r²SCAN predicts that a (010)-oriented surface of Ta₅Mo₃ (C2/m, No. 12) (t_film = 4.8 Å) has a surface energy of 3.2 J/m2.
PBEsol gives EuIr2Si2 (I4/mmm) a volume of 17 Å³/atom. In the lab, it shows a volume of 16.78 Å³/atom (diffraction).
HSE06 gives a (010)-oriented surface of HgGeSe (P2₁/m, No. 11) (t_film = 4.0 Å) an electron affinity of 3.6 eV.
BEEF-vdW gives Ir₅Pd (P4/mmm, No. 123) a density of states within about 0.4 eV of the Fermi level of 1.114 states/eV per atom.
HSE06 predicts that a (10-10) film of ZrNiAuAl (~11 Å thick) has a work function of 3.8 eV.
MACE-MPA-0 (machine-learned potential) predicts that Ba2CaMgPt4Ga4 (C2/m) has a bulk modulus of 62 GPa.
r²SCAN predicts that a (101̄0)-oriented surface of La₃FeAl₃Si₂ (P6̄2m, No. 189) (t_film = 12.2 Å) has a mean distance to the nearest neighbour of 2.648 Å, a distance between the film's outermost nuclei of 10.92 Å and a shortest distance between two atoms of 2.367 Å.
r²SCAN predicts that Si substituting for Ga in GaAl3P3As (Cm) (1 in 4) has a lattice constant a of 12.94 Å, a lattice constant b of 3.892 Å, a lattice constant c of 6.739 Å, a mean distance from the doped site to its 4 nearest neighbours of 2.309 Å and a change in volume per atom of -0.871 %.
HSE06 predicts that IrRh₂Ni₂Al₅ (R3m, No. 160) (remark: doubtful: it includes the strain energy of another functional's geometry) has a formation energy of -1.0 eV/atom.
PBEsol gives Bi on the Sn site (BiSn) in Sc₃RuCo₂Sn₃ (P6̄2m, No. 189) (1-in-9 replacement) a substitution energy of 0.5 eV.
HSE06 predicts that CdHgGeTe₄ (C2, No. 5) has a mean electron effective mass of 0.15 m_e.
MACE-MPA-0 (machine-learned potential) predicts that a (110)-oriented surface of Y₂ZnIn (Fm3̄m, No. 225) (t_film = 7.7 Å) has a surface energy of 0.9 J/m2.
r²SCAN predicts that a (101̄1)-oriented surface of magnesium hafnate (R3̄, No. 148) (t_film = 4.4 Å) has an ionization energy of 5.8 eV.
rev-vdW-DF2 predicts that YScAsTe (Cm, No. 8) has a density of states within about 0.4 eV of the Fermi level of 0.453 states/eV per atom.
PBEsol gives Fe6AlGe (P-6m2) a density of states within about 0.4 eV of the Fermi level of 0.850 states/eV per atom, a spin polarisation near the Fermi level of -14.98 % and a largest spin moment on one atom of 2.136 μB.
MS-B86bl gives a neutral Al vacancy in V2AlN (P63/mmc) (32-atom cell) a density of states within about 0.4 eV of the Fermi level of 0.667 states/eV per atom.
HSE06 predicts that CoNi₄Cu (P4/mmm, No. 123) has a computed band gap of 0.0 eV.
r²SCAN predicts that a (001) film of aluminum (roughly 12 Å in thickness, outermost Al sites occupied by Nb) has a work function of 5.0 eV.
r²SCAN predicts that Cl on the F site (ClF) in HgGeF₆ (R3̄, No. 148) (1-in-24 replacement) has a computed widest gap near the Fermi level of 2.852 eV and a computed gap between filled and empty levels of 2.852 eV.
MACE-MPA-0 (machine-learned potential) predicts that a (010)-oriented surface of TiCo₆Al₅ (Cmmm, No. 65) (t_film = 6.0 Å) has a surface energy of 1.9 J/m2.
r²SCAN predicts that a neutral Ta-on-Nb antisite (site 1 of 2) in TiTa3Nb2C3 (P3m1) (36-atom cell) has a density of states within about 0.4 eV of the Fermi level of 0.449 states/eV per atom.
LDA predicts that ScTi₂N₂ (Immm, No. 71) (remark: doubtful: it includes the strain energy of another functional's geometry) has a formation energy of -1.9 eV/atom.
HSE06 predicts that a (112̄0)-oriented surface of Sc₄RhAu₂Ag (R3̄m, No. 166) (t_film = 11.8 Å) (remark: doubtful: it includes the strain energy of another functional's geometry) has a surface energy of 1.2 J/m2.
PBEsol predicts that Si on the N site (SiN) in KNCO (R3m, No. 160) (1-in-16 replacement) has a net spin moment of the cell of 1 μB and a largest spin moment on one atom of 0.096 μB.